Computed values

Formula & Symmetry & Case & experiment & Method & Remark & Result \\
\hline
In3GaSe4 & I-42m & - & - & PET-OMAD-S (machine-learned potential) & - & mean atomic volume 25.5 Å^3/atom \\
CoP3 & Im-3 & neutral P-on-Co antisite, 32-atom cell, Co-rich & - & LAK & doubtful: it includes the strain energy of another functional's geometry & E_f 4.20 eV \\
magnesium silicon nitride & P3m1 & - & MgSiN2 (Pna21): shear modulus = 113 GPa (powder), Young's modulus = 281 GPa (ceramic) & GGA-PBE & - & G_Hill 81.45 GPa; E_Hill 206.6 GPa; second-order elastic constant C11 284.1 GPa; second-order elastic constant C12 102.6 GPa; second-order elastic constant C13 63.34 GPa; second-order elastic constant C33 309.1 GPa \\
Ge3Si11 & Cm & substitutional B on the Si site (site 2 of 11), substituted fraction x = 1/22 & - & GGA-PBEsol & - & lattice constant a 27.32 angstrom; lattice constant b 3.829 angstrom; unit-cell edge length c 5.424 angstrom; average of the 4 shortest interatomic distances from the doping site 2.062 angstrom; lattice volume change on a per-atom basis -3.347 % \\
CoNi3Si8 & Pmmm & substitutional As on the Si site (next to 2 Co, 2 Ni and 6 Si), 12.5% As doping & - & r²SCAN & - & electronic density of states near the Fermi level (within about 0.4 eV) 0.253 states/eV per atom \\
CInZr2 & P63/mmc & -3% biaxial strain in the (0001) plane, indexed on the ordered cell & - & WC & - & electronic density of states near the Fermi level (within about 0.4 eV) 0.398 states/eV per atom \\
(11-20) L11 CuNi surface & - & 7.4 Å slab & - & GGA-PBE & - & E_vac − E_F 4.52 eV \\
MoTaTe4 & P-6m2 & neutral Te self-interstitial, 24-atom supercell, elemental reference states & - & rev-vdW-DF2 & - & E_f 2.86 eV \\
stishovite (SiO2) & P42/mnm & Bi substituting for Si, 1 in 8 & - & B3LYP & doubtful & total spin moment m_s of the cell 0.000 μB; maximum local spin moment 0.000 μB \\
mercury sulfide & P63mc & substitutional As on the S site (site 1 of 3), substituted fraction x = 1/18 & - & r2SCAN+rVV10 & doubtful: the moment doesn't fit the electron count, so bands are partly filled on this k-mesh & total spin moment m_s of the cell 0.555 μB; maximum local spin moment 0.081 μB \\
(11-20) Al4As4GaP surface & R3m & 8.0 Å slab & - & PBEsol0 & - & calculated band gap 2.44 eV \\
(100) nickel monosilicide surface & Pmmn & 10.4 Å slab & - & r²SCAN & - & electronic density of states near the Fermi level (within about 0.2 eV) 0.364 states/eV per atom \\